Computed values

With DFT-PBEsol, we obtain for ClCs3I3Rb (No. 166) (-2% biaxial strain in the (10-10) plane) a calculated smallest valence-to-conduction band gap at the same k-point of 3.676 eV. Calculations on ordered Zn0.875Hg0.125S (No. 156) with GLLB-SC yield a calculated smallest valence-to-conduction band gap at the same k-point of 2.784 eV. With HSE06@PBE, we obtain for a two-dimensional structure of S2Se2SiSn a calculated smallest valence-to-conduction band gap at the same k-point of 1.393 eV. Calculations on LaNaO6Ti2 (No. 123) (-1.2% uniaxial strain along [010]) with rVV10+U yield a calculated smallest valence-to-conduction band gap at the same k-point of 2.800 eV. Calculations on CdMg3S2Se2 (No. 35) with r2SCAN+D3(BJ) yield a calculated smallest valence-to-conduction band gap at the same k-point of 2.806 eV. Calculations on Na2O3Zn2 (No. 14) (-3.6% biaxial strain in the (100) plane) with PBEsol+D3(BJ) yield a calculated smallest valence-to-conduction band gap at the same k-point of 1.168 eV. Calculations on T2-Al2C2Mg with HSE06@PBE yield a calculated smallest valence-to-conduction band gap at the same k-point of 3.811 eV. Calculations on CdMgSSe (No. 25) (-3% biaxial strain in the (001) plane) with GW (G0W0@PBE) yield a calculated smallest valence-to-conduction band gap at the same k-point of 2.749 eV. Calculations on Ga2Ge2O5 (No. 164) (at 1.5 GPa) with HSE06@PBE yield a calculated smallest valence-to-conduction band gap at the same k-point of 1.841 eV. In the lab, LiNbO3 (R3c) at ambient pressure shows a smallest direct gap of 3.9 eV (single crystal, 298 K, direct transition). Calculations on LiNbO3 (No. 12) (at 12 GPa) with DFT-PBE yield a calculated smallest valence-to-conduction band gap at the same k-point of 3.196 eV. Measurements on O2Ti (anatase, I41/amd) find a smallest direct gap of 3.98 eV (experiment quoted from earlier work). With r2SCAN0, we obtain for α-PbO2-type O2Ti a calculated smallest valence-to-conduction band gap at the same k-point of 5.147 eV. In experiments on InSb (sphalerite, F-43m), the band gap is 0.17 eV (300 K, direct). With DFT-r2SCAN, we obtain for wurtzite InSb (P63mc) (remark: doubtful: the gap is so narrow that the bands may be crossed or inverted) a calculated smallest valence-to-conduction band gap at the same k-point of 0.058 eV. Calculations on ordered In0.5Al1.5O3 (No. 148) (on the lattice of InGa3O6) with DFT-PBE yield a calculated smallest valence-to-conduction band gap at the same k-point of 2.897 eV. Calculations on AsIn6P5 (No. 6) (+1% biaxial strain in the (001) plane) with DFT-HSE06 yield a calculated smallest valence-to-conduction band gap at the same k-point of 1.172 eV. Experimentally, N4Si3 (cubic spinel, Fd-3m) has a band gap of 4.8 eV (powder, soft X-ray absorption and emission spectroscopy). Calculations on beta-N4Si3 with DFT-PBE yield a calculated smallest valence-to-conduction band gap at the same k-point of 4.446 eV. In experiments on F2Pb (cubic, Fm-3m), the band gap is 5.0 eV. Calculations on F2Pb (No. 19) with B3LYP yield a calculated smallest valence-to-conduction band gap at the same k-point of 6.048 eV.